Calculated properties

We ran PBEsol on rhombohedral tantalum ruthenium nickel silicide (Ta$_{2}$Ru$_{2}$Ni$_{3}$Si$_{8}$) (R3m, #160) (+0.5% equibiaxial strain in (0001)) and found that its mean atomic volume is 14.7 Å³ per atom.
We ran r2SCAN on trigonal scandium copper gallium oxide (ScCu$_{2}$GaO$_{4}$) (P$\bar{3}$m1, #164) and found that its mean atomic volume is 11.8 Å³ per atom.
When monoclinic Sc$_{4}$GeO$_{8}$ (C2/m, #12) is calculated with MACE-MPA-0 (machine-learned potential), the mean atomic volume is 12.3 Å³ per atom.
We ran LDA on monoclinic As$_{2}$SeTe$_{2}$ (C2/m, #12) and found that its mean atomic volume is 25.4 Å³ per atom.
We ran r2SCAN on orthorhombic HfGeSi$_{2}$O$_{8}$ (Pmmm, #47) (at 10 gigapascals) and found that its mean atomic volume is 9.1 Å³ per atom.
We ran PET-OMat-S (machine-learned potential) on orthorhombic ordered Ta$_{0.5}$Nb$_{0.5}$VN$_{2}$ (Pmm2, #25) and found that its mean atomic volume is 9.9 Å³ per atom.
We ran PW91 on Ba2SrTi3O9 (Cmmm) (at 10 GPa) and found that its mean atomic volume is 12.1 Å³ per atom.
When monoclinic ordered Sn$_{0.125}$Si$_{0.875}$C (Cm, #8) (at 9 gigapascals) is calculated with PBEsol, the mean atomic volume is 10.6 Å³ per atom.
We ran r2SCAN on rhombohedral silver cobalt oxide (R$\bar{3}$m, #166) and found that its mean atomic volume is 10.3 Å³ per atom.
Experimentally, Si3N4 (P63/m) has a volume of 10.42 Å³/atom (diffraction). When beta-Si3N4 (P63/m) is calculated with r2SCAN, the mean atomic volume is 10.4 Å³ per atom.
We ran PET-OMat-S (machine-learned potential) on cubic Fe$_{4}$Co$_{3}$Ni intermetallic (Im$\bar{3}$m, #229) and found that its mean atomic volume is 11.5 Å³ per atom.
When AgCu7O4 (R-3m) is calculated with PBEsol, the mean atomic volume is 13.2 Å³ per atom.
Experimentally, unstrained CdF2 (Fm-3m) has a volume of 13.03 Å³/atom (diffraction). When tetragonal cadmium fluoride (P4$_{2}$/mnm, #136) (+1.2% equibiaxial strain in (001)) is calculated with PET-MAD-S 1.6 (machine-learned potential), the mean atomic volume is 15.4 Å³ per atom.
When cubic lanthanum thallium carbide (La$_{3}$TlC) (Pm$\bar{3}$m, #221) is calculated with PET-MAD-S 1.6 (machine-learned potential), the mean atomic volume is 28.2 Å³ per atom.
Experimentally, Ba (Im-3m) has a volume of 62.50 Å³/atom (5 K, diffraction). When bcc barium is calculated with PBEsol+D3(BJ), the mean atomic volume is 53.2 Å³ per atom.
When tetragonal barium strontium ruthenium oxide (BaSr$_{2}$Ru$_{3}$O$_{9}$) (P4/mmm, #123) (+1% equibiaxial strain in (100)) is calculated with MACE-MPA-0 (machine-learned potential), the mean atomic volume is 13.0 Å³ per atom.